First-principles data

We ran MS-PBEl on the (010) surface of NbV2W3Mo6 in Cmmm (4.7 Å film) and found that its DOS near EF (about ±0.2 eV) is 1.401 states/eV per atom. We ran r²SCAN on the neutral In vacancy in In2Ga3PAs4 in Cm (calculated in a cell of 30 atoms) and found that its avg. 1NN radial relaxation around the defect (+ outward, − inward) is -0.280 angstrom and its largest displacement magnitude among host-lattice atoms is 0.351 angstrom. We ran r2SCAN+rVV10 on a two-dimensional structure of Si2Te3 in P-31m (3-layer) and found that its mean nearest-neighbour (NN) spacing is 2.533 angstrom, its height difference Δz between the highest and lowest atoms is 17.79 angstrom and its average layer-to-layer distance is 7.078 angstrom. We ran vdW-DF-C09 on a Nb substitutional on Ru in Sr3CoRuO6 in R-3c (substitution level 1/4) and found that its total magnetic moment per cell is 17 Bohr magnetons and its largest local magnetic moment (spin contribution) is 2.531 Bohr magnetons. We ran PET-MAD-S 1.6 (machine-learned potential) on In6NP3As2 in Cm and found that its ΔEf is -0.24 eV/atom. We ran MACE-MPA-0 (machine-learned potential) on WV2MoSe8 in Cm (remark: doubtful: it includes the strain energy of another functional's geometry) and found that its ΔE_mix vs. Cm WV3Se8 and Cm WMo3Se8 is 3.898 meV atom⁻¹. We ran PET-MAD-S 1.6 (machine-learned potential) on the neutral Al vacancy in LaAu4ZnAl2 in R-3m (32-site supercell, all Δμ = 0 relative to the elemental phases) and found that its energy of formation is 1.23 eV. We ran LDA on a Bi substitutional on Be in zinc-blende BeS (12.5% Bi-doped) (remark: doubtful) and found that its total magnetic moment per cell is 0.000 Bohr magnetons and its largest local magnetic moment (spin contribution) is 0.000 Bohr magnetons. We ran HSE06 on HoCo2Si2 in I4/mmm and found that its calculated band gap is 0.00 eV. When Ba2BiTaO6 in R-3 is calculated with DD-RSH-CAM, the calculated largest eigenvalue gap in the neighborhood of the Fermi level is 4.177 eV and the calculated highest occupied to lowest unoccupied eigenvalue gap is 4.177 eV. Experiment gives Ba2BiTaO6 (R-3) a band gap of 3.2 eV (film, 40 nm, optical absorption). We ran BEEF-vdW on the (100) facet of HfPtPd2 in I4/mmm (9.9 Å slab) (remark: doubtful: it includes the strain energy of another functional's geometry) and found that its surface energy per unit area is 1.90 J/m^2. When the (010) surface of Hf2TiCrC4 in C2/m (4.7 Å film) is calculated with r²SCAN, the DOS near EF (about ±0.2 eV) is 0.343 states/eV per atom, the degree of spin polarisation around EF is 26.86 % and the largest local magnetic moment (spin contribution) is 1.825 Bohr magnetons.